DFT results

crystal	symmetry	system	method	remark	result	lab value
1T-PdSe₂	#164	[0001], [11̄00] shear strain component = +1.2%	PET-OMAD-S (machine-learned potential)	doubtful: it relaxed to a cell whose proportions differ from the given one's by over 8%	strain energy E_s 0.127 meV atom⁻¹; shear stress 0.195 GPa	-
Ni2CuZn	Fm-3m	-	HSE06 hybrid DFT	-	density of states within about 0.2 eV of the Fermi energy 0.150 states/eV per atom	-
Zr₃CrSi₄C₈	#1	-	WC	-	magnetic moment per atom 0.04 μB/atom	-
simple cubic Si	-	-	DFT (PBEsol)	-	bulk elastic modulus 106 GPa	Si (diamond cubic, Fd-3m): bulk modulus 97.6 GPa (single crystal, 300 K, picosecond acoustics phonon imaging in DAC)
SrRuO₃	#140	under 4.5 GPa	BEEF-vdW	-	magnetic moment per atom 0.39 μB/atom	SrRuO3 (Pnma) at ambient pressure: saturation moment per atom 0.32 μB
BaLaZnNbO₆	#1	-	r2SCAN meta-GGA	-	atomic volume 13.3 Å3/atom	-
NbCu₃Al	#63	uniaxial strain ε = +1.5% along [001]	PET-OMAD-S (machine-learned potential)	-	atomic volume 13.3 Å3/atom	-
BaLaNiSbO₆	#8	-	SOGGA11	-	magnetic moment per atom 0.20 μB/atom	-
CuZnAs	P63mc	-	vdW-DF-cx	-	density of states within about 0.2 eV of the Fermi energy 0.094 states/eV per atom	-
MnTeO₃	#14	-	mTASK	not the ground state	magnetic moment per atom 1.00 μB/atom	-
LiCu₃	#221	in the AuCu₃ lattice	OFR2	-	density of states within about 0.2 eV of the Fermi energy 0.337 states/eV per atom	-
SnTe2	P63mc	+1.5% uniaxial strain along [0001]	r2SCAN+D3(BJ)	-	density of states within about 0.2 eV of the Fermi energy 0.345 states/eV per atom; strain energy E_s 0.277 meV atom⁻¹; σ (uniaxial, tension positive) 0.226 GPa	-